Calculated properties

formula, space group, observed, theory, longitudinal sound velocity [km s⁻¹], transverse sound velocity [km s⁻¹], Debye temperature T_D [K]
V2CAs, "P63/mmc, hexagonal", "Debye temperature 444 K (211 MAX phase, calorimetric)", MS2, 7.64, 4.41, 639
YCo3B2, "P6/mmm, hexagonal", "Debye temperature 573 K (calorimetric, specific heat)", revTPSS, 7.41, 4.30, 645
rock-salt AgCl, Fm-3m, "longitudinal speed of sound 3.132 km/s (rock salt, 293 K, Hill average of single-crystal constants, ultrasonic pulse), transverse speed of sound 1.194 km/s (rock salt, 295 K, Hill average of single-crystal elastic constants, ultrasonic pulse), Debye temperature 183 K (298 K, calorimetric, room temperature fit)", r²SCAN+D4, 3.38, 1.23, 146
bcc Na, -, "longitudinal speed of sound 3.31 km/s (293 K), transverse speed of sound 1620 m/s (at 12 MHz), Debye temperature 158 K (bcc)", optB86b-vdW, 3.29, 1.57, 144
beta-PbF2, -, "longitudinal speed of sound 3.407 km/s (fluorite, single crystal, 298 K, Hill average of single-crystal constants, resonance), transverse speed of sound 1.7 km/s (fluorite, 298 K, Hill average of single-crystal elastic constants, resonance), Debye temperature 218 K (β)", MS2, 3.70, 1.73, 225
Nb2CAs MAX phase, "P63/mmc, hexagonal", "Debye temperature 520 K (211 MAX phase, calorimetric)", revPBE, 6.78, 3.90, 524
DyCuGe, P63mc, -, SCAN, 4.50, 2.62, 325
AuIn2, Fm-3m, "Debye temperature 187 K (CaF2 type, calorimetric, from 1.4-4.2 K heat capacity, low-temperature calorimetry)", optB86b-vdW, 2.95, 1.37, 159
theta-Fe4Al13, -, -, BEEF-vdW, 7.63, 4.46, 605
grossular garnet Ca3Al2Si3O12, -, "longitudinal speed of sound 9.31 km/s (grossular (garnet)), transverse speed of sound 5.5 km/s (from the shear modulus), Debye temperature 824 K (grossular garnet, 300 K)", MS2, 9.28, 5.43, 822
CsSCN, "Pnma, orthorhombic", "Debye temperature 132 K (from elastic constants, from room-temperature ultrasonic elastic constants)", r²SCAN+D3, 2.71, 1.35, 147
Ir3Ge7-type Mo3Sb7, -, "Debye temperature 283 K (polycrystal, calorimetric, relaxation calorimetry)", r²SCAN, 4.74, 2.58, 304
hexagonal ReB2, -, "Debye temperature 738 K (polycrystal, 300 K, from elastic constants, resonant ultrasound spectroscopy)", MS2, 7.65, 4.77, 748
LuNiSi3, "Cmmm, orthorhombic", -, GGA-PBEsol, 6.11, 3.64, 481
Os, P63/mmc, "longitudinal speed of sound 5750 m/s (polycrystal, 293 K), transverse speed of sound 3.34 km/s (hcp), Debye temperature 500 K (hexagonal)", revPBE+D3, 5.98, 3.56, 488
hexagonal close-packed Zr, -, "longitudinal speed of sound 4.65 km/s (polycrystal, 293 K), transverse speed of sound 2250 m/s (hexagonal, 298 K), Debye temperature 290 K (compiled low-temperature limit)", SCAN, 4.75, 2.43, 282
Na2Ti2As2O, "I4/mmm, tetragonal", -, AM05, 5.20, 2.90, 363
CdSnP2 chalcopyrite, -, Debye temperature 264 K (chalcopyrite), GGA-PBEsol, 4.65, 2.49, 280
Co2Al5, P63/mmc, "Debye temperature 601 K (single crystal, calorimetric, relaxation calorimetry)", revPBE, 7.37, 4.38, 597
PtHg2, P4/mmm, "Debye temperature 167 K (tetragonal, from two-phase Hg63Pt37 sample, Mössbauer recoil-free fraction)", OFR2, 3.09, 1.39, 163
corundum-type V2O3, -, "longitudinal speed of sound 7.517 km/s (α-Al2O3 type (trigonal), single crystal, 273 K, Hill average, ultrasonic pulse), transverse speed of sound 4.058 km/s (α-Al2O3 type (trigonal), single crystal, 273 K, Hill average, ultrasonic pulse), Debye temperature 580 K", LAK, 8.47, 4.59, 699
InAs, -, "longitudinal speed of sound 4.2 km/s, transverse speed of sound 2.35 km/s, Debye temperature 249 K (sphalerite)", LAK, 4.16, 2.35, 249
D03 Fe3Si, -, Debye temperature 437 K (calorimetric), GGA-PBE, 6.89, 3.64, 536
LaNiC2, Amm2, "Debye temperature 450 K (orthorhombic Amm2, ceramic, calorimetric, specific heat)", LDA, 6.30, 3.56, 495